Computed values

[HSE06] Z-phase TaCrN, (100) biaxial strain, ε = +0.5%: V/N = 11.0 Å3/atom
[GGA-PBEsol] Ti₂RuSi₂ (Immm): softest optical mode frequency at q = 0 (negative if unstable) = 148.1 1/cm
[rVV10] TiPt2S3Se3 (P3m1): V/N = 20.9 Å3/atom
[HSE06] NaHgSbTe₄ (I4̄) (remark: without LO-TO splitting): highest-frequency Γ mode without LO–TO splitting = 205 1/cm
[MACE-MPA-0 (machine-learned potential)] hcp Ru (P63/mmc), +1.5% uniaxial strain along [0001]: strain energy = 5.329 meV/atom, uniaxial stress (+ tensile, − compressive) = 8.158 GPa
[HSE06+D3(BJ)] 2H-vanadium disulfide: softest optical mode frequency at q = 0 (negative if unstable) = 41.88 1/cm
[GGA-PBEsol] BaLaAgS₃ (Cmcm): softest optical mode frequency at q = 0 (negative if unstable) = 49.07 1/cm, mean clamped-ion dielectric constant = 6.588, mean long-wavelength refractive index = 2.567
[HSE06] InMnO3 (P63/mmc), at 3 GPa: V/N = 11.4 Å3/atom
[HSE06] AsPO₄ (Cmcm): effective mass of electrons = 1.43 m₀
[rigid-ion Morse (force field)] B8 barium monoxide, under uniaxial strain of -1.2% in the [11̄00] direction: strain energy = 0.453 meV/atom, uniaxial stress (+ tensile, − compressive) = -0.573 GPa
[mBEEF] lanthanum(III) oxide (C2/m): V/N = 16.4 Å3/atom; vs experimental value: La2O3 (Ia-3): volume 18.62 Å³/atom (diffraction)
[HSE06] ordered Mg₀.₂₅Cd₀.₇₅Te (P4̄3m): V/N = 34.9 Å3/atom